Experiment gives MnS2 (Pa-3) a volume of 18.76 Å³/atom (diffraction). MnS2 in P-3m1 was studied in DFT (LDA), where its average volume per atom equals 14.9 Å^3/atom. CsRbAgCuTe2 in P3m1 (1 + 1 superlattice) was studied in DFT-PBEsol, where its average volume per atom equals 33.4 Å^3/atom. monoclinic ZrTa$_2$NiSi$_4$ in Pm was studied in SevenNet-0 (machine-learned potential), where its average volume per atom equals 15.8 Å^3/atom. hexagonal MnFeW$_2$P$_4$ in P$\bar{6}$m2 (2 + 2 superlattice) was studied in PET-OMat-S (machine-learned potential), where its average volume per atom equals 13.5 Å^3/atom. Sc4Au2TlCd in P4/mmm (1 + 1 superlattice) was studied in DFT-PBEsol, where its average volume per atom equals 20.4 Å^3/atom. Within MACE-MPA-0 (machine-learned potential), tetragonal Co$_2$HfSiGe in P4/mmm (2 + 2 superlattice) is found to have an average volume per atom of 14.1 Å^3/atom. NiPtGe4 in P2/m (1 + 1 superlattice) was studied in DFT-r2SCAN, where its average volume per atom equals 16.5 Å^3/atom. Within MACE-MPA-0 (machine-learned potential), orthorhombic ZnGaPO in Pmc2$_1$ is found to have an average volume per atom of 16.1 Å^3/atom.